B1 potassium fluoride; PBE+D3(BJ); volume: 19.0 Å³ per atom [lab value: volume 19.11 Å³/atom (diffraction)]
GeZrO3 in Pm-3m; PBE; volume: 14.2 Å³ per atom
Al2YLaO6 in R32, rhombohedral, +1.2% (0001) biaxial strain; PET-OMAD-S (machine-learned potential); volume: 10.8 Å³ per atom
Zn2RuTa in Fm-3m, cubic; MACE-MPA-0 (machine-learned potential); volume: 14.7 Å³ per atom
Ir5Ce in P6/mmm, hexagonal, 15 GPa; r2SCAN; volume: 16.4 Å³ per atom [lab value: Ir5Ce (P6/mmm) at ambient pressure: volume 17.43 Å³/atom (diffraction)]
h-boron nitride in P6_3/mmc, hexagonal, 1.5 GPa; r2SCAN+rVV10; volume: 8.6 Å³ per atom [lab value: BN (P63/mmc) at ambient pressure: volume 9.04 Å³/atom (diffraction)]
Mo3W2TaN6 in P3m1, trigonal, -0.75% (11-20) biaxial strain; PET-OMAD-S (machine-learned potential); volume: 11.7 Å³ per atom
bronze-phase titanium(IV) oxide, -0.8% (001) biaxial strain; PET-OMat-S (machine-learned potential); volume: 12.1 Å³ per atom [lab value: unstrained TiO2 (P42/mnm): volume 10.39 Å³/atom (diffraction)]
Ag2Cu3NiSn2 in Amm2, -2% biaxial strain in the (001) plane; PBEsol; volume: 14.9 Å³ per atom
Lu2HgO4 in I4/mmm, tetragonal; MACE-MPA-0 (machine-learned potential); volume: 15.4 Å³ per atom
PbMg5S3Se3 in Cm; PBEsol; volume: 25.8 Å³ per atom
NbW2MoSe8 in P3m1; GFN1-xTB (tight binding); volume: 18.8 Å³ per atom
Nb3TaC4 in P-6m2, hexagonal, +0.8% (0001) biaxial strain; PBE; volume: 13.4 Å³ per atom
Cu6AgCo in P4/mmm, tetragonal, -2% (001) biaxial strain; SevenNet-0 (machine-learned potential); volume: 12.4 Å³ per atom
SbP4TaO10 in Pc, monoclinic, -0.5% (010) biaxial strain; MACE-MPA-0 (machine-learned potential); volume: 15.2 Å³ per atom
CuKI3 in P6_3/mmc, hexagonal; PBEsol; volume: 33.4 Å³ per atom